First-principles data

compound, space group, system, theory, remark, result, measured
CsNi3In5, P6/mmm, -, r2SCAN+rVV10, -, ρ 6.40 g/cm3; E_hull (compound itself excluded from the hull) 51 meV per atom; E_coh 3.39 eV/atom; total DOS at the Fermi energy 0.31 per eV per atom, -
Cu2 O1, C2/m, -, r2SCAN+U+rVV10, -, cell volume per atom 12.5 Å3/atom, Cu2 O1 (Pn-3m): volume = 12.97 Å³/atom (diffraction)
K1 Na1 O3 Sn2, P213, -, "the study of doping limits (r2SCAN+rVV10, against HSE06's band edges)", -, n-type dopability limit below the conduction-band minimum (CBM) 1.06 eV, -
F6 N2 O7 S3(102), P1, -, r2SCAN+rVV10, -, specific surface energy 0.11 J m-2, -
N3 Re1 Zr1(130), Cmcm, -, r2SCAN, -, specific surface energy 1.42 J m-2, -
Ge1 Sb6 Te2, P-3m1, -, r2SCAN+D4, -, ρ 6.67 g/cm3; E_hull (compound itself excluded from the hull) 65 meV per atom; total DOS at the Fermi energy 0.67 per eV per atom, -
CsSc9Ir8Pt4Al5Te2, P3m1, -, r2SCAN, -, calculated bandgap energy 0.00 eV, -
B6 Fe1 Mn1, Cm, -, "a learned potential, on a structure that the potential relaxed and DFT didn't", -, "equilibrium volume V0 from ML force field relaxation only (no DFT relaxation) 7.39 Å3/atom; energy of formation ΔEf from a machine-learned interatomic potential at the geometry optimized with that potential rather than DFT -0.100 eV/atom; energy relative to competing phases from a machine-learning potential, on a geometry optimized with the potential but not with DFT 112 meV per atom", -
Hf1 Re1(111), Pm-3m, -, r2SCAN, -, specific surface energy 2.90 J m-2, -
Pt12 Zr1, I4/mmm, -, r2SCAN, -, cell volume per atom 16.7 Å3/atom, -
Mo1 O3, I41/a, -, r2SCAN, -, cell volume per atom 15.2 Å3/atom, "Mo1 O3 (Pnma): volume = 12.68 Å³/atom (293 K, diffraction)"
B15 Cu16 S32 Tl1, P-4, -, B3LYP, -, cell volume per atom 15.3 Å3/atom, -
ZrTaC2, R-3m, (01-18) surface, r2SCAN, -, specific surface energy 1.64 J m-2, -
Bi6 C20 In8 Pb5 Sn1 Te1 Ti8 Zr28, Cm, -, r2SCAN, -, E_hull (compound itself excluded from the hull) 63 meV per atom; E_coh 5.96 eV/atom; total DOS at the Fermi energy 0.33 per eV per atom, -
Ac2 O2 Te1, P-3m1, -, r2SCAN, -, magnetic moment per atom 0.00 μ_B/atom, -
1T-MnO2, P-3m1, -, r2SCAN+rVV10, -, "maximum atomic magnetic moment μ_max 2.53 μ_B; net magnetization 0.00 T; lowest energy among non-FM spin configurations, referenced to FM -0.7 meV per magnetic atom", "MnO2 (rutile, P42/mnm): ordered moment = 2.34 μB (for Mn, neutron scattering)"
Ni2 Pt1(001), I4/mmm, slab: large, r2SCAN, -, ΔE_H2O* (r2SCAN) -0.44 eV; ΔE_NH3* (r2SCAN) -1.08 eV; E_ads(H2O) − E_ads(NH3) (r2SCAN) 0.64 eV, -
Mg32TeSe25S6, P-6m2, (10-10) surface, PBEsol, -, specific surface energy 0.64 J m-2, -
ordered Hf0.5Zr0.5Ni3(311), Fm-3m, NSP calculation, PBEsol, -, specific surface energy 2.52 J m-2, -
Ir3Si4, Pnma, -, r2SCAN, -, bulk modulus K 217 GPa, -
Ti4GaN2, Cmcm, -, r2SCAN, -, ΔHf -1.38 eV/atom, -
Hf1 Ni1 P1(210), Pnma, NSP calculation, r2SCAN, -, specific surface energy 1.55 J m-2, -
BaSr2As2S6, Cc, "(010) surface, against: CdTe", r2SCAN+rVV10, -, ionization energy (IE) calculated with a semilocal XC functional 5.43 eV; EA (semi-local DFT) 3.02 eV, -
Ni2 Si1 Zn3, Fd-3m, -, r2SCAN, -, ρ 7.64 g/cm3; E_hull (compound itself excluded from the hull) -22 meV per atom; E_coh 3.38 eV/atom; total DOS at the Fermi energy 0.28 per eV per atom, -
InAlO3, P63/mmc, -, r2SCAN, -, ρ 5.80 g/cm3; E_hull (compound itself excluded from the hull) 32 meV per atom; E_coh 5.45 eV/atom, -
MnP-type IrSi(011), Pnma, -, r2SCAN, "on (011), C next to Si, H to Ir and Si", CH4 dissociation barrier starting from the gas-phase molecule at the r2SCAN level 1.02 eV; activation barrier Ea for CH4(ads) dissociation calculated with the r2SCAN functional 1.08 eV; transition-state energy ETS for dissociative adsorption of CH4 (r²SCAN) 1.02 eV, -
Lu2TiO5, Cmcm, -, r2SCANh, -, calculated minimum direct band gap 4.47 eV; ρ 7.18 g/cm3; E_hull (compound itself excluded from the hull) 68 meV per atom, -
Na2 O2 Pt1, Immm, substitutional nitrogen impurity at the oxygen site, "the study of a defect (r2SCAN, against HSE06's band edges)", -, defect formation energy at mid-gap under the most favorable growth conditions 1.95 eV, -
Al7 O12 Sc1(10-1), Pc, -, r2SCAN, -, specific surface energy 1.74 J m-2, -
Ga3 Nb1 Rh4, P21/m, -, r2SCAN, -, E_hull (compound itself excluded from the hull) 31 meV per atom; total DOS at the Fermi energy 0.31 per eV per atom, -
O25 Si6 Sr4 Y6(0001), P-6, -, r2SCAN, -, specific surface energy 0.81 J m-2, -
thortveitite-type Cd2V2O7, -, -, HSE06, -, calculated minimum direct band gap 4.35 eV; ρ 4.67 g/cm3; E_hull (compound itself excluded from the hull) -43 meV per atom, -